Calculated properties

Task: estimate the PET-OMAD-S (machine-learned potential) result for ordered InP₀.₂₅As₀.₅Sb₀.₂₅ (Cm).
Answer: shear modulus (VRH average) 23.51 GPa, E_VRH 61.24 GPa, ν (Hill average) 0.302, empirically predicted hardness HV 3.551 GPa, longitudinal wave speed cL in a polycrystal 3.899 km/s and polycrystalline transverse sound velocity 2.076 km/s

Task: estimate the SevenNet-l3i5 (machine-learned potential) result for the cobalt nickel fluoride CoNiF₄ (P2₁/c).
Answer: shear modulus (VRH average) 34.90 GPa and E_VRH 93.77 GPa

Task: estimate the SevenNet-l3i5 (machine-learned potential) result for ordered PbGe₀.₅Si₀.₅O₄ (C2/m).
Answer: shear modulus (VRH average) 76.40 GPa, E_VRH 195.4 GPa, ν (Hill average) 0.279, longitudinal wave speed cL in a polycrystal 5.706 km/s, polycrystalline transverse sound velocity 3.159 km/s and Debye temperature derived from elastic moduli 462.5 K

Task: estimate the PET-OMat-S (machine-learned potential) result for full-Heusler TaRu₂Al.
Answer: shear modulus (VRH average) 121.5 GPa, E_VRH 310.4 GPa, C11 400.5 GPa, C12 148.7 GPa, C44 118.6 GPa and ν (Hill average) 0.278

Q: What does PBEsol give for Hg₂MgS₂Se (I-4m2)?
A: The shear modulus (VRH average) is 15.65 GPa, the E_VRH is 42.93 GPa, the C11 is 85.15 GPa, the C12 is 36.94 GPa and the C13 is 49.62 GPa.

Task: estimate the PBEsol result for ordered Sc₀.₇₅In₀.₂₅N (Pm-3m).
Answer: shear modulus (VRH average) 143.7 GPa, E_VRH 349.7 GPa, C11 379.1 GPa, C12 119.0 GPa and C44 153.6 GPa

Q: What does PET-OMAD-S (machine-learned potential) give for ordered Sn₁.₅Ge₁.₅N₄ (R3)?
A: The shear modulus (VRH average) is 51.96 GPa, the E_VRH is 137.4 GPa, the C11 is 205.0 GPa, the C12 is 81.42 GPa, the C13 is 78.58 GPa and the C33 is 281.5 GPa.

Task: estimate the PBEsol result for Pb₃SeTe₂ (P-6m2) (cell parameters taken from Ca₃SeTe₂).
Answer: shear modulus (VRH average) 23.34 GPa, E_VRH 62.57 GPa, C11 78.28 GPa, C12 53.19 GPa and C13 56.68 GPa

Q: What does EAM (force field) give for Fe₂PdPt intermetallic (P3m1)?
A: The shear modulus (VRH average) is 50.33 GPa, the E_VRH is 137.2 GPa, the C11 is 261.0 GPa, the C12 is 170.8 GPa, the C13 is 105.9 GPa and the C33 is 237.7 GPa.

Task: estimate the PBEsol result for the yttrium aluminum oxide YAl₃O₆ (R-3).
Answer: shear modulus (VRH average) 97.95 GPa, E_VRH 246.4 GPa, C11 360.1 GPa, C12 97.98 GPa and C13 73.71 GPa

Q: What does PBE give for the zinc thallium gallium oxide ZnTlGaO₄ (R3m)?
A: The shear modulus (VRH average) is 45.23 GPa, the E_VRH is 122.5 GPa, the C11 is 195.3 GPa, the C12 is 109.2 GPa and the C13 is 108.7 GPa.

Q: What does Stillinger-Weber (force field) give for the cadmium mercury zinc selenide CdHgZnSe₃ (Imm2)?
A: The shear modulus (VRH average) is 25.10 GPa, the E_VRH is 65.61 GPa, the ν (Hill average) is 0.307, the longitudinal wave speed cL in a polycrystal is 3.715 km/s, the polycrystalline transverse sound velocity is 1.961 km/s and the Debye temperature derived from elastic moduli is 220.1 K.

Q: What does PET-OMAD-S (machine-learned potential) give for CdSe (P63/mmc) (on the lattice of CdS)?
A: The shear modulus (VRH average) is 22.79 GPa, the E_VRH is 64.30 GPa, the C11 is 140.8 GPa, the C12 is 102.4 GPa, the C13 is 108.2 GPa and the C33 is 170.6 GPa.
Experimentally, unstrained CdSe (P63mc) has a shear modulus of 15.3 GPa and a Young's modulus of 42 GPa.

Task: estimate the PBEsol result for In₄Al₂P₃As₃ (Cm).
Answer: shear modulus (VRH average) 32.90 GPa, E_VRH 84.78 GPa and direction-averaged hole mass mh (harmonic mean) 0.133 m₀

Task: estimate the SevenNet-l3i5 (machine-learned potential) result for the scandium gallium nitride Sc₂GaN₃ (P-3m1) (cell parameters taken from Sc₂InN₃).
Answer: shear modulus (VRH average) 40.46 GPa, E_VRH 110.7 GPa, C11 270.1 GPa, C12 99.20 GPa, C13 51.45 GPa and C33 312.6 GPa

Task: estimate the LDA result for BaZnAsF (P4/nmm).
Answer: shear modulus (VRH average) 36.76 GPa, E_VRH 93.50 GPa, C11 134.6 GPa, C12 32.06 GPa and C13 49.24 GPa

Q: What does PET-OMAD-S (machine-learned potential) give for InSc2AlN4 (P3m1)?
A: The shear modulus (VRH average) is 51.68 GPa, the E_VRH is 138.9 GPa, the C11 is 226.6 GPa, the C12 is 114.7 GPa, the C13 is 117.3 GPa and the C33 is 187.2 GPa.

Task: estimate the PET-MAD-S 1.6 (machine-learned potential) result for HfTaC2 (P2/m) (P2/m order).
Answer: shear modulus (VRH average) 154.7 GPa, E_VRH 381.1 GPa, largest normal-mode wavenumber at the simulation cell's Brillouin-zone center 643.5 cm^-1, energy per atom referenced to the Pm atomic arrangement -1.907 meV/atom, ν (Hill average) 0.232 and longitudinal wave speed cL in a polycrystal 5.707 km/s
Measurements on HfTaC2 (alloy, Fm-3m) find a Young's modulus of 523.8 GPa.

Q: What does PBEsol give for Cd4S3Se (P3m1)?
A: The shear modulus (VRH average) is 16.85 GPa, the E_VRH is 46.13 GPa, the C11 is 82.59 GPa, the C12 is 50.26 GPa and the C13 is 42.23 GPa.

Q: What does MACE-MPA-0 (machine-learned potential) give for Ba2CoNbO6 (P4/mmm)?
A: The shear modulus (VRH average) is 58.93 GPa, the E_VRH is 150.9 GPa, the C11 is 237.5 GPa, the C12 is 94.83 GPa, the C13 is 86.07 GPa and the C33 is 109.5 GPa.

Task: estimate the MACE-MPA-0 (machine-learned potential) result for ordered SnS₁.₂₅Se₀.₇₅ (R3m).
Answer: shear modulus (VRH average) 22.47 GPa, E_VRH 55.39 GPa, C11 69.13 GPa, C12 20.64 GPa, C13 14.80 GPa and C33 72.09 GPa

Task: estimate the AM05 result for wurtzite InP (P63mc).
Answer: shear modulus (VRH average) 32.18 GPa, E_VRH 82.63 GPa, C11 110.3 GPa, C12 45.79 GPa and C13 33.88 GPa
In the lab, InP (F-43m) shows a shear modulus of 34 GPa and a Young's modulus of 86 GPa.

Task: estimate the PET-OMat-S (machine-learned potential) result for the yttrium scandium nitride YSc₇N₈ (P2/m).
Answer: shear modulus (VRH average) 143.3 GPa and E_VRH 342.4 GPa

Task: estimate the PET-MAD-S 1.6 (machine-learned potential) result for HfGeN2 (P4/mmm).
Answer: shear modulus (VRH average) 111.1 GPa, E_VRH 284.5 GPa, C11 383.8 GPa, C12 146.3 GPa, C13 114.3 GPa and C33 423.2 GPa

Task: estimate the MACE-MPA-0+D3(BJ) (machine-learned potential) result for ordered InTe₀.₂₅Se₀.₆₂₅S₀.₁₂₅ (Pm).
Answer: shear modulus (VRH average) 13.17 GPa and E_VRH 34.07 GPa

Q: What does PBE give for ordered Ga₀.₅Al₀.₅Sb (R3m)?
A: The shear modulus (VRH average) is 29.01 GPa, the E_VRH is 72.17 GPa, the C11 is 90.41 GPa, the C12 is 27.72 GPa and the C13 is 22.57 GPa.

Q: What does PBEsol give for the bismuth silver oxide BiAgO₂ (R-3m)?
A: The shear modulus (VRH average) is 16.93 GPa, the E_VRH is 48.02 GPa, the C11 is 121.9 GPa, the C12 is 62.26 GPa and the C13 is 90.04 GPa.

Task: estimate the MACE-MPA-0+D3(BJ) (machine-learned potential) result for TaNb3Sb4 (Pmm2).
Answer: shear modulus (VRH average) 74.57 GPa, E_VRH 194.9 GPa, ν (Hill average) 0.307, longitudinal wave speed cL in a polycrystal 5.327 km/s, polycrystalline transverse sound velocity 2.812 km/s and Debye temperature derived from elastic moduli 340.1 K

Task: estimate the PET-OMat-S (machine-learned potential) result for the niobium tungsten silicide NbW₃Si₈ (Immm).
Answer: shear modulus (VRH average) 152.3 GPa, E_VRH 366.1 GPa, ν (Hill average) 0.202, longitudinal wave speed cL in a polycrystal 6.877 km/s, polycrystalline transverse sound velocity 4.204 km/s and Debye temperature derived from elastic moduli 574.1 K

Q: What does PET-OMat-S (machine-learned potential) give for rock-salt YSb (Fm-3m)?
A: The shear modulus (VRH average) is 31.40 GPa, the E_VRH is 80.06 GPa, the C11 is 138.8 GPa, the C12 is 19.46 GPa and the C44 is 19.82 GPa.

Q: What does r2SCAN+D3(BJ) give for ordered Ga₀.₅Al₀.₅P₀.₅Sb₀.₅ (Pmm2)?
A: The shear modulus (VRH average) is 42.06 GPa, the E_VRH is 105.6 GPa, the ν (Hill average) is 0.255, the empirically predicted hardness HV is 6.351 GPa and the longitudinal wave speed cL in a polycrystal is 5.465 km/s.

Q: What does MACE-MPA-0 (machine-learned potential) give for the yttrium scandium manganese oxide YScMn₂O₆ (P-3m1) (remark: not the ground state)?
A: The shear modulus (VRH average) is 66.58 GPa, the E_VRH is 174.9 GPa, the C11 is 226.1 GPa, the C12 is 131.2 GPa, the C13 is 115.6 GPa and the C33 is 229.2 GPa.